Calculated properties

According to r²SCAN, Ag2SiS3 (#14) has a CBM effective mass of 0.27 m₀.
According to PBEsol, RbRhS2 (#160) has a mh* (harmonic average over directions) of 1.240 m₀, a modulus of rigidity (Hill average) of 36.81 GPa, a VRH Young's modulus of 94.23 GPa, a second-order elastic constant C11 of 138.8 GPa and a second-order elastic constant C12 of 54.22 GPa.
At the HSE06 level, ordered Au2Cd0.5Hg0.5Br4 (#38) shows an onset of the high-absorption region (α ≥ 10/μm) of 4.182 eV, a power reflection coefficient at 589 nm of 13.65 %, a refractive index at a wavelength of 589 nm of 2.172, a k (589 nm) of 0.000, a refractive index at a wavelength of 193 nm of 1.954 and a k (193 nm) of 1.278.
At the r2SCAN+D4 level, ordered In0.8Ga0.2N (#82) shows a calculated smallest direct gap of 0.220 eV. Experimentally, In0.8Ga0.2N (alloy, P63mc) has a band gap of 0.98 eV (film, 10 K, photoluminescence).
According to r²SCAN, ZnAu2Ga (P63/mmc) has an average volume per atom of 17 Å3/atom.
At the r²SCAN level, Lu3CoO (#167) shows an average volume per atom of 18 Å3/atom.
At the PET-OMat-S (machine-learned potential) level, Mo2RhCo5 (#38) shows a modulus of rigidity (Hill average) of 118.7 GPa, a VRH Young's modulus of 304.2 GPa, a Hill-averaged Poisson ratio of 0.281, a speed of sound (longitudinal, polycrystalline) of 6.189 km s⁻¹, a transverse wave speed cT in a polycrystalline solid of 3.413 km s⁻¹ and an elastic Debye temperature θD of 494.5 K.
According to WC, Zr2PdZn (Fm-3m) has an electronic density of states near the Fermi level (within about 0.2 eV) of 1.375 states/eV per atom and a Fermi velocity averaged over the Fermi surface of 2.762 10⁵ m/s.
At the LDA level, PbB2SnO6 (#148) shows an average volume per atom of 12 Å3/atom.
According to PBEsol+SOC, UPd2Ge2 (#139) (remark: not the ground state) has an electronic density of states near the Fermi level (within about 0.2 eV) of 1.604 states/eV per atom, a largest single-site spin moment (m_max) of 1.629 μB and a maximum absolute local orbital moment of 2.649 μB. Experimentally, it has an ordered moment of 2 μB (ThCr2Si2 type, for U).
At the SevenNet-0 (machine-learned potential) level, V2Mn3Co (#166) shows an average volume per atom of 12 Å3/atom.
At the PBEsol level, MnPd5Bi (#123) (spin-parallel state) shows an a of 3.914 Å, a c of 7.662 Å, a calculated density of 11.26 g/cm³ and an average nearest-neighbor distance ⟨dNN⟩ of 2.725 Å.
According to HISS, HfIrNi (Cmcm) has a calculated Eg of 0.0 eV.
According to r²SCAN, CdMg3O4 (Pmm2) has a formation energy from the elements of -2.5 eV atom⁻¹.
At the SCAN+rVV10 level, trigonal Se (strained +1.5% in shear between [11-20] and [0001]) (remark: doubtful: it relaxed to a cell whose proportions differ from the given one's by over 8%) shows a CBM effective mass of 0.21 m₀.
At the PBEsol level, Cr3Al4 (#139) (biaxial ε∥ = -0.8%, (001) plane) shows an electronic density of states near the Fermi level (within about 0.2 eV) of 0.485 states/eV per atom, a spin polarisation near the Fermi level of -12.77 %, a largest single-site spin moment (m_max) of 1.842 μB, a MAE (positive for easy axis) of 0.023 meV atom⁻¹, a magnetocrystalline anisotropy energy density (positive for an easy axis) of 0.278 MJ/m³ and a μ_orb of the most magnetic element of 0.001 μB.
According to HSE06, MgScInSiO6 (#146) (using the MgAlInSiO6 cell parameters) has a calculated smallest direct gap of 5.699 eV.
At the PBEsol+U level, Gd3HfO (#115) shows a total magnetic moment per atom of 0.0 Bohr magnetons per atom.
At the r²SCAN level, Ba2WCuO6 (#139) (biaxial ε∥ = -1%, (001) plane) shows a total magnetic moment per atom of 0.1 Bohr magnetons per atom.
According to r²SCAN, Si8Ge3C3Sn2 (#6) has an a of 6.453 Å, a cell length b of 3.659 Å, a c of 12.31 Å, a calculated density of 4.148 g/cm³, an average nearest-neighbor distance ⟨dNN⟩ of 2.144 Å and a ∠(a, c) of the conventional cell of 99.56 degrees.
At the r²SCAN level, KFeO6Br (P312) (at 5 GPa) shows a largest single-site spin moment (m_max) of 1.790 μB.
At the MS2 level, MgRh2CoC (#123) shows an electronic density of states near the Fermi level (within about 0.2 eV) of 0.358 states/eV per atom, a spin polarisation near the Fermi level of -51.31 % and a largest single-site spin moment (m_max) of 1.175 μB.
At the r²SCAN level, ordered SrAgP0.5Sb0.5 (#187) (biaxially strained by +4.5% in the (10-10) plane, cell otherwise fixed) shows an energy relative to the unstrained structure of 33.82 meV atom⁻¹ and a mean biaxial stress (tension positive) of 4.212 GPa.
At the PBEsol+DMFT level, CrTi5ZrN7 (#160) shows a highest long-lived on-site d-electron moment in the paramagnetic (PM) phase of 1.917 μB and a maximum instantaneous local moment of a d shell of 2.445 μB.